| Crystal | Space group | System | Theory | Remark | Result | experimental value |
|---|---|---|---|---|---|---|
| Zr₃NbC₄ | R3̄m, No. 166 | point defect Hf_Zr (site 2 of 2), 1/12 substitution | DFT-PBEsol | - | a-axis length 3.256 Å; length of lattice vector c 31.96 Å; mean distance between the dopant and its 6 nearest neighbours 2.307 Å; change in cell volume per atom -0.265 % | - |
| Tl₂O | R3̄m, No. 166 | - | PBE+D3(BJ) | - | a-axis length 3.566 Å; length of lattice vector c 37.61 Å; ρ 10.22 g/cm³; average nearest-neighbor distance 2.553 Å; average layer spacing d_avg 6.268 Å | a = 3.516, c = 37.84 Å (diffraction), density 10.36 g/cm³ (rhombohedral) |
| Cd2ZnTe3 | Cm | In substituting for Zn, 1 in 5 | DFT-PBEsol | - | a-axis length 7.848 Å; b 13.55 Å; length of lattice vector c 4.538 Å; mean distance between the dopant and its 4 nearest neighbours 2.911 Å; change in cell volume per atom 2.646 % | - |
| InGaAl₂Sb₄ | Pm, No. 6 | - | DFT-PBEsol | - | a-axis length 7.625 Å; b 4.424 Å; length of lattice vector c 7.636 Å; ρ 4.956 g/cm³; average nearest-neighbor distance 2.677 Å; cell angle beta (conventional cell) 109.3 degrees | - |
| VMo₃N₄ | P3̄m1, No. 164 | point defect Ti_V, 1/4 substitution | DFT-PBE | - | a-axis length 2.848 Å; length of lattice vector c 11.21 Å; mean distance between the dopant and its 6 nearest neighbours 2.139 Å; change in cell volume per atom 0.568 % | - |
| Ge2Sb2Te5 | Cm | - | DFT-PBE | - | a-axis length 13.67 Å; b 6.118 Å; length of lattice vector c 9.649 Å; ρ 5.888 g/cm³; average nearest-neighbor distance 2.852 Å; cell angle beta (conventional cell) 134.1 degrees | Ge2Sb2Te5 (phase not stated): density 6.15 g/cm³ (approximate) |
| Ti₄Pt₄Ge₃Si | Amm2, No. 38 | - | DFT-PBEsol | - | a-axis length 4.167 Å; b 8.338 Å; length of lattice vector c 11.79 Å | - |
| TiMoGe₂Si₂ | C2, No. 5 | - | DFT-PBE | - | a-axis length 4.811 Å; b 8.501 Å; length of lattice vector c 4.962 Å; ρ 6.445 g/cm³; average nearest-neighbor distance 2.566 Å; cell angle beta (conventional cell) 118.8 degrees | - |
| NiAs-type MnSe | - | point defect Au_Mn, 1/18 substitution | DFT-PBE | - | a-axis length 3.806 Å; length of lattice vector c 6.169 Å; mean distance between the dopant and its 6 nearest neighbours 2.773 Å; change in cell volume per atom 0.866 % | - |
| SnGeTe₂ | Cm, No. 8 | point defect Al_Sn, 1/9 substitution | DFT-r2SCAN | doubtful: the cells may differ in a second way, such as a distortion that only some of them made, so their differences needn't come from the stated change | a-axis length 7.911 Å; b 4.301 Å; length of lattice vector c 7.531 Å; mean distance between the dopant and its 6 nearest neighbours 3.024 Å; change in cell volume per atom -1.597 % | - |
| dolomite-type CaB₂SnO₆ | - | - | DFT-PBE | - | a-axis length 4.919 Å; length of lattice vector c 16.35 Å | a = 4.853 Å (nordenskiöldine) |
| CoCuO₄ | Cmmm, No. 65 | - | DFT-PBEsol | - | a-axis length 6.043 Å; b 6.195 Å; length of lattice vector c 2.903 Å | - |
| AuAg | R-3m | - | DFT-PBE | - | a-axis length 2.930 Å; length of lattice vector c 14.49 Å; ρ 14.10 g/cm³; average nearest-neighbor distance 2.930 Å; shortest interatomic distance d_min 2.930 Å | - |
| 6H-SiC | P63mc | In substituting for Si (site 3 of 3), 1 in 24 | DFT-PBE | - | a-axis length 3.111 Å; length of lattice vector c 15.33 Å; mean distance between the dopant and its 4 nearest neighbours 2.133 Å; change in cell volume per atom 2.066 % | - |
| InAl2N3 | P3m1 | - | DFT-PBE | - | a-axis length 3.268 Å; length of lattice vector c 16.02 Å | - |
| Mg₂GeHfO₆ | R3, No. 146 | - | DFT-r2SCAN | - | a-axis length 5.137 Å; length of lattice vector c 13.81 Å | - |
| ZnIn2S4 | I41/amd | - | DFT-PBEsol | - | a-axis length 7.483 Å; length of lattice vector c 10.59 Å | - |
| In₃GaN₄ | P3m1, No. 156 | - | DFT-PBEsol | - | a-axis length 3.442 Å; length of lattice vector c 11.22 Å; ρ 6.780 g/cm³; average nearest-neighbor distance 2.070 Å; mean bond length at the Ga site for 4-fold coordination 2.031 Å | - |
| HfZr₂TiSi₄ | Pm, No. 6 | point defect Ta_Zr (site 1 of 2), 12.5% Ta-doped | DFT-r2SCAN | - | a-axis length 5.205 Å; b 3.737 Å; length of lattice vector c 6.832 Å; mean distance between the dopant and its 7 nearest neighbours 2.714 Å; change in cell volume per atom -1.121 % | - |
| HfSnS₂Se₂ | P2/m, No. 10 | ε_biaxial = +0.5%, strain plane (100) | PBE+D3(BJ) | - | a-axis length 5.898 Å; b 3.713 Å; length of lattice vector c 6.588 Å | - |
| zincblende CdSe | - | - | DFT-r2SCAN | - | a-axis length 6.134 Å; ρ 5.509 g/cm³; average nearest-neighbor distance 2.656 Å; mean bond length at the Se site for 4-fold coordination 2.656 Å | a = 6.05 Å (cubic, 300 K), density 5.74 g/cm³ (zincblende, 300 K) |
| La2OS2 | Pnma | - | DFT-PBE | - | a-axis length 16.08 Å; b 4.080 Å; length of lattice vector c 7.132 Å; ρ 5.081 g/cm³; average nearest-neighbor distance 2.580 Å; shortest interatomic distance d_min 2.367 Å | - |
| Pd5NiTe6 | P-3m1 | Bi substituting for Te (site 2 of 3), 16.7% Bi | DFT-PBE | - | a-axis length 4.203 Å; length of lattice vector c 17.00 Å; mean distance between the dopant and its 6 nearest neighbours 2.849 Å; change in cell volume per atom 0.966 % | - |
| Ti2NCl | P-6m2 | O substituting for N, 1 in 9 | DFT-PBE | - | a-axis length 2.991 Å; length of lattice vector c 6.464 Å; mean distance between the dopant and its 6 nearest neighbours 2.209 Å; change in cell volume per atom 0.032 % | - |